Simulation summary

Q: What does SCAN give for a neutral Ru antisite on the Ir site (Ru_{Ir}) in IrRuO4 (space group Cmmm) (24-atom supercell at -1.5% (100) epitaxial strain ({110} in tetragonal indexing), pure-element chemical potentials) (remark: doubtful: it includes the strain energy of another functional's geometry)?
A: The defect formation energy is -0.9 eV.

Q: What does DFT-PBEsol give for substitutional Ge on the Al site (Ge_{Al}) (site 1 of 3) in Al5Ni (space group C2/m) (biaxial ε_∥ = +4.5% in (001) ({111} in cubic indices), 5% Ge)?
A: The lattice constant a is 4.927 angstrom, the unit cell dimension b is 8.696 angstrom, the unit-cell parameter c is 4.582 angstrom, the mean distance between the dopant and its 12 nearest neighbours is 2.829 angstrom and the ΔV/V (per-atom volumes) is 0.025 %.

Task: estimate the DFT-PBEsol result for Al2Zr5C3 (space group C2/m).
Answer: lattice constant a 5.717 angstrom, unit cell dimension b 3.300 angstrom and unit-cell parameter c 17.27 angstrom

Q: What does MACE-MPA-0 (machine-learned potential) give for GaAlIn2AsSb3 (space group Amm2)?
A: The Voigt–Reuss–Hill shear modulus is 21.04 GPa, the modulus of elasticity (Hill average) is 54.82 GPa, the highest zone-center phonon frequency of the computed cell is 301.5 cm-1, the alloy formation enthalpy from the Amm2 parent compounds In2Ga2AsSb3 and In2Al2AsSb3 is 6.996 meV/atom, the VRH Poisson's ratio is 0.302 and the Vickers hardness (empirical model) is 3.178 GPa.

Task: estimate the MACE-MPA-0 (machine-learned potential) result for Zr substituting for Ti (site 2 of 2) in HfTi3Si8 (space group C222) (1 in 6).
Answer: substitutional energy 0.1 eV

Task: estimate the DFT (LDA) result for a neutral Y-on-Sc antisite (site 3 of 3) in Y2Sc3AlN6 (space group P3m1) (36-atom cell).
Answer: calculated occupied-unoccupied gap 0.000 eV

Task: estimate the DFT (LDA) result for the (101) surface of BaCr2As2 (space group I4/mmm) (3.8 Å film) (remark: not the ground state; doubtful: it includes the strain energy of another functional's geometry).
Answer: E_surf 1.3 J/m^2

Q: What does LAK give for the tetragonal calcium acetylide (110) surface (t_film = 8.1 Å) (remark: doubtful: it includes the strain energy of another functional's geometry)?
A: The E_surf is 0.5 J/m^2.

Task: estimate the DFT-r2SCAN result for the (11-20) surface plane of magnesium silicon nitride (MgSiN2) (space group P3m1) (t_film = 9.3 Å).
Answer: VBM depth below vacuum 4.8 eV

Q: What does DFT-PBEsol give for the (11-20) surface of TiNbInC (space group P-6m2) (6.3 Å film)?
A: The work function is 3.7 eV.

Task: estimate the DFT (LDA) result for the AlInO3 (11-20) surface (space group R3c) (t_film = 10.2 Å).
Answer: electron affinity χ 5.0 eV

Q: What does PBE+D3(BJ) give for a neutral vacant Te site (Va_{Te}) (next to 3 Sn) in SnTiS2Te2 (space group P3m1) (24-atom simulation cell, with respect to the elemental phases)?
A: The defect formation energy is 0.1 eV.

Q: What does PET-MAD-S 1.6 (machine-learned potential) give for disilicon carbide (Si2C) (space group C222_1)?
A: The atomic volume is 12 Å^3/atom.

Task: estimate the DFT-PBEsol result for wurtzite lithium bromide.
Answer: atomic volume 25 Å^3/atom
In experiments on LiBr (Fm-3m), the volume is 20.81 Å³/atom (diffraction).

Q: What does rSCAN give for a neutral Ge vacancy (site 4 of 5) in GeC (space group R3m) (30-atom cell) (remark: doubtful: the moment doesn't fit the electron count, so bands are partly filled on this k-mesh)?
A: The net spin magnetisation per cell is 3.758 μ_B and the largest local magnetic moment (spin contribution) is 0.483 μ_B.

Q: What does DFT-HSE06 give for substitutional N on the O site (N_{O}) in a sheet of magnesium metatitanate (MgTiO3) (1 in every 18 substituted) (remark: doubtful)?
A: The calculated largest energy gap near the Fermi level is 2.606 eV.

Q: What does DFT-r2SCAN give for a neutral vacant Y site (Va_{Y}) in Ni2YGe2 (space group I4/mmm) (25-atom simulation cell, with respect to the elemental phases) (remark: doubtful: it includes the strain energy of another functional's geometry)?
A: The defect formation energy is 4.6 eV.

Task: estimate the rev-vdW-DF2 result for substitutional As on the Se site (As_{Se}) (next to 3 Nb) in NbVSe2S2 (space group P3m1) (1 in every 8 substituted) (remark: doubtful).
Answer: net spin magnetisation per cell 2.672 μ_B

Q: What does optB88-vdW give for the TiSiGe (110) surface (space group F222) (t_film = 6.3 Å) (remark: doubtful: it includes the strain energy of another functional's geometry)?
A: The E_surf is 1.5 J/m^2.

Q: What does PET-OMAD-S (machine-learned potential) give for In3PAs2 (space group Imm2)?
A: The ΔH_f is -0.2 eV per atom.

Q: What does AM05 give for In3Ga2AlP6 (space group C2)?
A: The calculated E_g^dir is 1.256 eV.

Q: What does SevenNet-0 (machine-learned potential) give for the CaSrPBr (110) surface (space group P4/mmm) (t_film = 6.1 Å)?
A: The E_surf is 0.3 J/m^2.

Task: estimate the PET-MAD-S 1.6 (machine-learned potential) result for WTiTe8 (space group P422).
Answer: ΔH_f -0.2 eV per atom

Q: What does PET-MAD-S 1.6 (machine-learned potential) give for a neutral Zr antisite on the Ti site (Zr_{Ti}) in TiZrSi2 (space group Pmc2_1) (32-atom simulation cell, with respect to the elemental phases)?
A: The defect formation energy is -0.4 eV.